Q: What does PBEsol give for Ruddlesden–Popper O7Ru2Sr3 (space group I4/mmm) (+5.4% [110]/[001] shear strain)?
A: The total magnetic moment per atom is 0.29 μB per atom.

Q: What does PBEsol+U give for trigonal CrO8RbSe2 (space group P-3) (all spins aligned parallel)?
A: The total magnetic moment per atom is 0.25 μB per atom.

Task: estimate the PBEsol result for tetragonal Hf3Ir2Ru4Sc3 (space group P4/mmm).
Answer: average volume per atom 16.3 Å³ per atom

Task: estimate the r2SCAN+rVV10 result for monoclinic Bi4Pb4Se5Te5 (space group Pm) (under biaxial strain of +0.8% in the (001) plane).
Answer: energy difference ΔE with respect to the unstrained lattice 0.879 meV per atom and mean in-plane stress σ_∥ (positive = tensile) 0.568 GPa

Task: estimate the HSE06+D3(BJ) result for orthorhombic C2H6Br5SeTa (space group Cmc21) (under 4 GPa).
Answer: computed minimum vertical band gap 2.647 eV

Task: estimate the PBEsol result for rhombohedral Ca6N6OW2 (space group R-3) (under 6 GPa).
Answer: electron effective mass 1.28 m_0

Task: estimate the EV93 result for AuPd4NiSn2 (space group Amm2).
Answer: near-Fermi-level density of states (DOS, window half-width ≈ 0.2 eV) 0.442 states/eV per atom

Q: What does r²SCAN give for GeMgO3 ilmenite (ε_[0001] = -1%, uniaxial)?
A: The average volume per atom is 9.6 Å³ per atom.
In experiments on unstrained GeMgO3 (R-3), the volume is 9.67 Å³/atom (diffraction).

Q: What does PBEsol give for monoclinic Nb6W (space group C2/m)?
A: The near-Fermi-level density of states (DOS, window half-width ≈ 0.2 eV) is 1.294 states/eV per atom.

Task: estimate the HSE06 result for cinnabar CdTe (space group P3121) (+2.4% shear strain between [11-20] and [0001]) (remark: doubtful).
Answer: computed energy band gap 0.86 eV
Measurements on CdTe (F-43m) find a band gap of 1.4 eV (p-type electrode).

Task: estimate the r²SCAN result for tetragonal PtS (space group P42/m) (under biaxial strain of +2% in the (100) plane).
Answer: energy difference ΔE with respect to the unstrained lattice 9.553 meV per atom and mean in-plane stress σ_∥ (positive = tensile) 4.401 GPa

Q: What does r²SCAN give for trigonal Cs2F6Re (space group P-3m1) (under biaxial strain of -1.5% in the (0001) plane)?
A: The a-axis length is 6.202 Å, the lattice parameter c is 5.031 Å, the mass density is 5.609 g/cm^3, the mean nearest-neighbour distance is 2.227 Å, the shortest F–neighbor distance in the first coordination shell is 1.975 Å and the longest F–neighbour distance in the first coordination sphere is 1.975 Å.
As measured, unstrained Cs2F6Re (P-3m1) has a = 6.268 Å (single crystal, 100 K, single-crystal X-ray diffraction).

Task: estimate the HSE06 result for orthorhombic Ge2PbSi (space group Pmm2) (under biaxial strain of +0.75% in the (001) plane).
Answer: energy difference ΔE with respect to the unstrained lattice 0.974 meV per atom and mean in-plane stress σ_∥ (positive = tensile) 0.799 GPa

Q: What does WC give for orthorhombic Cu2PbTe3 (space group Imm2) (under 2 GPa)?
A: The average volume per atom is 28.8 Å³ per atom.

Task: estimate the r²SCAN result for tetragonal GeTi (space group P4/mmm).
Answer: average volume per atom 15.7 Å³ per atom

Task: estimate the r2SCAN+SOC result for trigonal OV6 (space group P-31m).
Answer: near-Fermi-level density of states (DOS, window half-width ≈ 0.2 eV) 1.347 states/eV per atom

Task: estimate the r2SCAN+D4 result for monoclinic C3Cl3N3 (space group C2/c) (under 8 GPa).
Answer: hole eff. mass (directional harmonic avg.) 1.231 m_0

Task: estimate the PBEsol result for tetragonal AlAs4B2In (space group I-42m).
Answer: G_VRH 53.41 GPa, Young's modulus (Voigt–Reuss–Hill average) 133.5 GPa, C11 129.4 GPa, C12 65.70 GPa and C13 60.83 GPa

Task: estimate the r²SCAN result for trigonal Co2RuSi4W2 (space group P3m1).
Answer: computed minimum vertical band gap 0.870 eV

Task: estimate the r²SCAN result for LiTiCoSn (space group F-43m) (remark: without LO-TO splitting).
Answer: highest optical phonon frequency at Γ 464 1/cm

Task: estimate the MACE-MPA-0 (machine-learned potential) result for orthorhombic Bi2GeO5 (space group Cmc21) (under biaxial strain of +3% in the (001) plane).
Answer: energy difference ΔE with respect to the unstrained lattice 11.98 meV per atom and mean in-plane stress σ_∥ (positive = tensile) 3.834 GPa

Task: estimate the LDA result for trigonal C7Ge8Si (space group P3m1) (under 1.5 GPa).
Answer: near-Fermi-level density of states (DOS, window half-width ≈ 0.4 eV) 0.235 states/eV per atom

Q: What does rMS-RPBEl give for tetragonal AlMn3Ta2 (space group P4/mmm) (under biaxial strain of -1.2% in the (110) plane)?
A: The average volume per atom is 13.4 Å³ per atom.

Q: What does r2SCAN+rVV10 give for trigonal Pt2Se10Sn2Ti (space group P3m1) (ε_[1-100] = +1.2%, uniaxial)?
A: The energy difference ΔE with respect to the unstrained lattice is 1.096 meV per atom and the uniaxial normal stress (compression negative) is 1.325 GPa.

Q: What does PET-OMat-S (machine-learned potential) give for monoclinic AsCaLi2P (space group Cm)?
A: The E_f is -0.83 eV per atom.

Q: What does TASK give for hexagonal Ba2GeSnZn2 (space group P-6m2) (ε_[0001] = +3%, uniaxial)?
A: The near-Fermi-level density of states (DOS, window half-width ≈ 0.2 eV) is 0.184 states/eV per atom.

Task: estimate the LDA result for cubic FeMnTi2 (space group Pm-3m) (remark: doubtful).
Answer: total energy with respect to the Fm-3m-ordered phase -0.186 meV per atom, Voigt-Reuss-Hill Poisson ratio ν_VRH 0.320, longitudinal sound velocity v_l (polycrystalline) 6.918 km/s, isotropic aggregate V_S 3.561 km/s and Debye temperature from elastic wave velocities 516.7 K

Q: What does PBEsol give for tetragonal AgCrLiO4 (space group I-4)?
A: The E_f is -1.57 eV per atom.

Q: What does PBEsol give for hexagonal Ir3Mo2Ni3 (space group P-6m2)?
A: The E_f is -0.22 eV per atom.

Task: estimate the SevenNet-l3i5 (machine-learned potential) result for rhombohedral NiRu3Zr2 (space group R-3m).
Answer: C44 27.72 GPa, Voigt-Reuss-Hill Poisson ratio ν_VRH 0.427, longitudinal sound velocity v_l (polycrystalline) 4.922 km/s, isotropic aggregate V_S 1.755 km/s and Debye temperature from elastic wave velocities 235.5 K

Task: estimate the LDA result for trigonal BiCr2Te6 (space group P-31m) (FM state).
Answer: E_f -0.06 eV per atom

Task: estimate the PBEsol result for rhombohedral C3MoNbV2 (space group R3m).
Answer: average volume per atom 10.6 Å³ per atom